DFT results

Task: estimate the DFT (LDA) result for ordered Sn₀.₅Ge₀.₅Se₀.₅Te₀.₅ in P2₁/m.
Answer: mean atomic volume 26 A^3/atom

Task: estimate the hybrid DFT (HSE06) result for ordered MgSn₀.₅Si₀.₅As₂ in I4̄.
Answer: computed min. direct gap 1.840 eV, directional harmonic mean hole mass ⟨1/mh*⟩⁻¹ 0.290 m₀, modulus of rigidity (Hill average) 28.54 GPa, VRH-averaged elastic modulus E 73.75 GPa, C11 88.77 GPa and C12 43.70 GPa

Task: estimate the DD-RSH-CAM result for RbIBr2 in P63/mmc (on the lattice of KIBr2).
Answer: computed energy gap 4.6 eV

Task: estimate the optPBE-vdW result for LiHS in Ama2 (cell parameters taken from LiHSe) (remark: without LO-TO splitting).
Answer: highest Γ-point phonon frequency 2566 cm-1

Q: What does PET-MAD-S 1.6 (machine-learned potential) give for CdAu₂GeTe₄ in I4̄2m (remark: without LO-TO splitting)?
A: The highest Γ-point phonon frequency is 204 cm-1.

Q: What does hybrid DFT (HSE06) give for HfTi₄C₄ in I4/m (remark: without LO-TO splitting)?
A: The highest Γ-point phonon frequency is 670 cm-1.

Q: What does SevenNet-0 (machine-learned potential) give for PtCdAg2 in P-6m2?
A: The mean atomic volume is 18 A^3/atom.

Q: What does WC give for In₂ScLa₅N₂ in I4/mmm?
A: The mean density of states in a window of roughly ±0.2 eV centred on EF is 0.576 states/eV per atom.

Q: What does hybrid DFT (HSE06) give for Cr₃VSe₃S₃ in P1 (remark: not the ground state)?
A: The computed energy gap is 0.7 eV.

Q: What does DFT (LDA) give for MgCd2STe2 in I-4m2?
A: The E_form is -0.6 eV/atom.

Q: What does HSE12s give for ZnSrBaGe in Amm2?
A: The computed energy gap is 0.0 eV.

Q: What does DFT (PBEsol) give for ordered ZnS₀.₂₅Se₀.₇₅ in I4̄2m (+2% uniaxial strain parallel to [001])?
A: The mean atomic volume is 22 A^3/atom.

Q: What does DFT (LDA) give for AlSc₂Mg in Fm3̄m?
A: The mean density of states in a window of roughly ±0.2 eV centred on EF is 0.645 states/eV per atom, the mean carrier speed at the Fermi energy is 3.016 10⁵ m/s, the modulus of rigidity (Hill average) is 45.84 GPa, the VRH-averaged elastic modulus E is 113.6 GPa, the C11 is 98.16 GPa and the C12 is 59.94 GPa.

Q: What does DFT (PBEsol) give for ordered Mg₀.₂₅Hg₀.₂₅Zn₀.₅Te in P3m1?
A: The Debye temperature ΘD from the average sound velocity is 178.9 K.

Task: estimate the DFT (PBEsol) result for Al₃RhIr₂ in Cmmm (-1% equibiaxial strain in (001)).
Answer: softest optical mode frequency at q = 0 (negative if unstable) 110.8 cm-1

Task: estimate the HISS+SOC result for AlBNAs in Pmm2 (cell parameters taken from AlBNP).
Answer: mean density of states in a window of roughly ±0.2 eV centred on EF 0.132 states/eV per atom

Task: estimate the r2SCAN+rVV10 result for In₂Pb₂STe₄ in R3m (remark: without LO-TO splitting).
Answer: highest Γ-point phonon frequency 212 cm-1

Q: What does r2SCAN+rVV10 give for AgSrGe₃ in I4mm?
A: The mean density of states in a window of roughly ±0.2 eV centred on EF is 0.247 states/eV per atom.

Q: What does HSEsol give for Mo₃Ta₂ in Fmmm?
A: The softest optical mode frequency at q = 0 (negative if unstable) is 85.39 cm-1.

Q: What does DFT (PBEsol) give for La2YCuO6 in P2/m?
A: The mean atomic volume is 14 A^3/atom.

Q: What does PBEsol on HSE06 bands + spin-orbit coupling give for GaAl2PAs2 in I-4m2 (+3.6% biaxial strain in the (001) plane)?
A: The electron mobility (directional average, 300 K) is 835.9 cm2/V·s, the electron mobility (strain-plane average, 300 K) is 967.7 cm2/V·s, the μn (300 K, normal to strain plane) is 572.2 cm2/V·s, the isotropically averaged hole mobility (T = 300 K) is 483.0 cm2/V·s, the hole mobility at 300 K averaged over directions in the strained plane is 365.3 cm2/V·s and the component of the hole mobility tensor normal to the strained plane at 300 K is 718.4 cm2/V·s.

Q: What does DFT (PBEsol) give for ZnPtTi in P4mm?
A: The softest optical mode frequency at q = 0 (negative if unstable) is 68.24 cm-1, the phonon resistivity ρph perpendicular to c at T = 300 K is 28.87 μΩ-cm, the phonon-limited resistivity along the c axis at 300 K is 46.33 μΩ-cm, the λep is 0.523 and the electronic mean free path at T = 300 K is 3.790 nm.

Task: estimate the DFT (PBEsol) result for AuTa in P4/nmm (-1.2% uniaxial strain parallel to [100]) (remark: doubtful).
Answer: elastic strain energy 2.007 meV per atom

Q: What does DFT (PBEsol) give for Zn₂NiCu in P4/mmm?
A: The softest optical mode frequency at q = 0 (negative if unstable) is 139.8 cm-1, the phonon resistivity ρph perpendicular to c at T = 300 K is 5.834 μΩ-cm, the phonon-limited resistivity along the c axis at 300 K is 5.050 μΩ-cm, the λep is 0.233 and the electronic mean free path at T = 300 K is 13.82 nm.

Task: estimate the HISS result for TiMo2TaSi4 in Pmm2 (+3% uniaxial strain along [010]).
Answer: computed energy gap 0.0 eV

Q: What does AM05 give for rocksalt ZnO in Fm3̄m (+0.75% equibiaxial strain in (110))?
A: The elastic strain energy is 0.981 meV per atom and the direction-averaged in-plane stress σip (positive for tension) is 2.158 GPa.

Q: What does DFT (PBEsol) give for Zn₃PbSe₂Te₂ in Cm?
A: The E_form is -0.4 eV/atom.

Q: What does WC give for HfTiP in P-62m?
A: The E_form is -1.2 eV/atom.

Q: What does DFT (r2SCAN) give for LiO in P6̄2m (P = 3 GPa)?
A: The computed energy gap is 2.5 eV.
Experiment gives LiO (P63/mmc) at ambient pressure an optical gap of 3.0 eV (powder, 295 K, UV/Vis diffuse reflectance).

Task: estimate the BEEF-vdW result for PbSn₃Si₂ in Imm2 (+3.6% equibiaxial strain in (100)).
Answer: mean density of states in a window of roughly ±0.2 eV centred on EF 0.193 states/eV per atom, elastic strain energy 15.06 meV per atom and direction-averaged in-plane stress σip (positive for tension) 1.909 GPa

Q: What does HSE06+D3(BJ) give for 1T-ZrTe₂ (+3% uniaxial strain parallel to [11̄00])?
A: The computed energy gap is 0.0 eV.

Q: What does PET-OMat-S (machine-learned potential) give for CuHg2GaTe2SeS in P1?
A: The E_form is -0.3 eV/atom.